DFT results

PET-OMAD-S (machine-learned potential) gives ordered Hf0.25Ti0.75 (space group P4/mmm, tetragonal) an average volume per atom of 17.9 A^3/atom. Experimentally, unstrained SrCeO3 (orthorhombic perovskite, Pnma) has a density of 5.81 g/cm³ (298 K, theoretical density from lattice parameters, X-ray diffraction). DFT-PBE predicts that SrCeO3 (space group P3m1, trigonal) (+0.8% biaxial strain in the (0001) plane) has an a-axis length of 3.893 Å, a c-axis lattice parameter of 6.032 Å, a D_calc of 5.785 g/cc, an average nearest-neighbour interatomic distance of 2.313 Å, a minimum first-shell coordination distance d_min of Sr of 2.422 Å and a distance from strontium to the furthest atom in its first coordination sphere of 2.837 Å. DFT-r2SCAN gives Ca2HfMnBi4 (space group P-4m2) (remark: doubtful: it includes the strain energy of another functional's geometry) a formation enthalpy of -0.45 eV/atom. In experiments on Ag2O3 (Fdd2), the volume is 12.36 Å³/atom (diffraction). DFT-PBEsol predicts that Ag2O3 (space group Pn-3m, cubic) has an average volume per atom of 12.7 A^3/atom. PET-OMAD-S (machine-learned potential) predicts that SnZn4SeTe4 (space group R3m, rhombohedral) has an average volume per atom of 24.7 A^3/atom. DFT-r2SCAN gives O3-KCrS2 (-3.6% biaxial strain in the (0001) plane) a magnetic moment per atom of 0.75 μB per atom. DFT-r2SCAN predicts that a nanosheet of CuScAsCl has a density of states within about 0.2 eV of the Fermi energy of 0.933 states/eV per atom. DFT-PBEsol predicts that stannite Cu2CdSnSe4 (-2.4% biaxial strain in the (001) plane, other dimensions held) has a lowest zone-centre optic mode frequency (negative when imaginary) of 36.15 cm⁻¹. AM05 predicts that Ta2NbCrN4 (space group P3m1) (+1.2% biaxial strain in the (0001) plane) (remark: doubtful) has an average volume per atom of 12.2 A^3/atom. PET-OMat-S (machine-learned potential) predicts that MnCoSeTe (space group P3m1, trigonal) (+1.5% uniaxial strain along [0001]) has an average volume per atom of 18.4 A^3/atom. HSE06@PBE gives a nanosheet of ordered W0.5Mo0.5STe (+1% biaxial strain in its plane) an ionisation energy of 5.19 eV. DFT (LDA) predicts that ordered Sn0.5Si0.5O2 (space group Cmmm, orthorhombic) has an average volume per atom of 9.7 A^3/atom. DFT-PBEsol predicts that CoAl2 (space group Cmcm, orthorhombic) has a D_calc of 4.941 g/cc, an average nearest-neighbour interatomic distance of 2.475 Å, an a-axis length of 3.338 Å, a lattice constant b of 11.69 Å, a c-axis lattice parameter of 3.890 Å and an average distance from the Co site to its 12 nearest neighbors of 2.628 Å. Experimentally, YTaO4 (C2/c) has a band gap of 5.0 eV (transmittance). PBE0 gives M-type YTaO4 a calculated E_gap of 6.46 eV. DFT-PBEsol predicts that In3AsSb2 (space group Imm2, orthorhombic) has an average volume per atom of 32.4 A^3/atom. rSCAN predicts that TaNbO4 (space group Cmmm) (remark: doubtful: it includes the strain energy of another functional's geometry) has a formation enthalpy of -2.77 eV/atom. DFT (LDA) predicts that Mn2Sb2Te5 (space group P-3m1, trigonal) (+1.5% shear strain between [1-100] and [0001]) has a calculated E_gap of 0.00 eV. DFT-PBEsol gives InGa4AlP6 (space group Cm) a D_calc of 4.001 g/cc, an average nearest-neighbour interatomic distance of 2.366 Å, an a-axis length of 20.23 Å, a lattice constant b of 3.886 Å, a c-axis lattice parameter of 6.404 Å and a cell angle beta (conventional cell) of 90.00 deg. Measurements on AlSb (F-43m) find an electronic permittivity of 9.88 (cubic) and a refractive index of 3.4 (zincblende, 300 K). DFT-PBE gives AlSb (space group F-43m, cubic) (remark: doubtful) an average high-frequency dielectric constant of 11.95 and an orientationally averaged refractive index in the long-wavelength limit of 3.457. DFT-PBEsol predicts that Mg6S5Te (space group P3m1, trigonal) has an electron band mass of 0.24 m_e. DFT-PBEsol predicts that Fe2OSe (space group Cmmm, orthorhombic) (+2% biaxial strain in the (001) plane) has an a-axis length of 5.532 Å, a lattice constant b of 5.548 Å, a c-axis lattice parameter of 3.448 Å, a D_calc of 6.485 g/cc, an average nearest-neighbour interatomic distance of 2.121 Å and a minimum first-shell coordination distance d_min of Fe of 1.959 Å. PET-OMAD-S (machine-learned potential) predicts that ZnGeN2 (space group R3m, rhombohedral) (+1.6% biaxial strain in the (0001) plane, other dimensions held) has an energy difference ΔE with respect to the unstrained lattice of 6.897 meV/atom and an average of the two in-plane principal stresses (tension taken as positive) of 5.832 GPa. DFT-PBEsol predicts that ordered Ga0.5Al1.5O3 (space group Pm, monoclinic) has a minimum first-shell coordination distance d_min of O of 1.728 Å and a distance from oxygen to the furthest atom in its first coordination sphere of 2.042 Å. SCAN gives YGaN2 (space group R-3m, rhombohedral) an electron band mass of 0.43 m_e.